NiPtAgAl (space group P4mm) by DFT-PBE → K$_0$ 146 GPa
Nb$_2$Cu (space group P4/mmm) by PET-OMat-S (machine-learned potential) → K$_0$ 145 GPa
chalcopyrite LiInTe$_2$ (space group I$\bar{4}$2d) by PET-OMat-S (machine-learned potential) → K$_0$ 23 GPa
Ge$_{11}$Sn (space group Cm) by SevenNet-0 (machine-learned potential) → K$_0$ 42 GPa
B1 PbSe by DFT (LDA) → K$_0$ 59 GPa; vs measured: bulk modulus = 47.7 GPa (cubic, from single-crystal elastic constants)
ordered Si$_{0.875}$Ge$_{0.125}$ (space group P$\bar{4}$3m) by GFN1-xTB (tight binding) → K$_0$ 82 GPa
B$_3$PAsSb (space group Imm2) by DFT (LDA) → K$_0$ 140 GPa
La$_3$AlP (space group Pm$\bar{3}$m) by PET-MAD-S 1.6 (machine-learned potential) → K$_0$ 47 GPa
cubic CrN by DFT-PBEsol (remark: not the ground state) → K$_0$ 220 GPa; vs measured: bulk modulus = 257 GPa (powder, 300 K, synchrotron X-ray diffraction in a large-volume press)
ordered Ge$_{0.75}$Sn$_{0.25}$ (space group P$\bar{4}$m2) by DFT-PBE → K$_0$ 51 GPa
AlSb by DFT-PBEsol → K$_0$ 54 GPa; vs measured: bulk modulus = 59.3 GPa (single crystal, 300 K)
NiZrF$_6$ (space group Fm$\bar{3}$m) by DFT-PBE → K$_0$ 84 GPa
CoV2S2Se2 (space group Cm) by PET-OMat-S (machine-learned potential) → K$_0$ 84 GPa
MoP (space group P-6m2) by PET-OMat-S (machine-learned potential) → K$_0$ 209 GPa; vs measured: bulk modulus = 213 GPa (WC-type hexagonal, powder, 300 K, high-pressure synchrotron XRD)
Ta2VP3 (space group P-6) by PET-OMat-S (machine-learned potential) → K$_0$ 142 GPa
ScAs (space group Fm$\bar{3}$m), in the unit cell of ScSb by MACE-MPA-0 (machine-learned potential) → K$_0$ 32 GPa
CoNi2Al6 (space group P-3m1) by SevenNet-0 (machine-learned potential) → K$_0$ 130 GPa
ordered In$_{0.5}$Al$_{0.5}$As$_{0.5}$P$_{0.5}$ (space group Pmm2) by PBE+D3(BJ) → K$_0$ 69 GPa
Ge by DFT-PBE → K$_0$ 60 GPa; vs measured: bulk modulus = 74.9 GPa (diamond, 0 K)
2H-WSe2 (space group P63/mmc) by optB88-vdW → K$_0$ 53 GPa; vs measured: bulk modulus = 72 GPa
ScY$_2$AlO$_6$ (space group R3) by MACE-MPA-0 (machine-learned potential) → K$_0$ 163 GPa
ordered NiIn$_{1.5}$Al$_{0.5}$ (space group Cmmm) by PET-OMat-S (machine-learned potential) → K$_0$ 81 GPa
TaNb$_5$N$_6$ (space group Pmm2) by PET-OMat-S (machine-learned potential) → K$_0$ 321 GPa
1T-TaS2 (space group P-3m1) by optB88-vdW → K$_0$ 52 GPa